Formula; Symmetry; Case; experiment; Method; Atomic volume [Å^3/atom]
tetragonal TiNbO4; No. 119; ε_[110] = +0.8%, uniaxial; -; PBEsol; 12.1
B20 cobalt monosilicide; No. 198; -; -; GFN1-xTB (tight binding); 11.5
rhombohedral CoCu3; No. 166; -; -; PBE; 11.6
rhombohedral ScGaO3; No. 161; -; -; PBEsol; 10.6
NbNiSi; F-43m; -; -; LDA; 14.4
InGaTe2; P3m1; -; -; r²SCAN+D3(BJ); 33.0
monoclinic MnC2O6; No. 14; spin-unpolarized; MnC2O6 (C2/c): volume 14.68 Å³/atom (diffraction); r²SCAN+D3(BJ); 13.1
body-centered cubic silver; -; -; Ag (Fm-3m): volume 17.05 Å³/atom (293 K, diffraction); r2SCAN; 17.4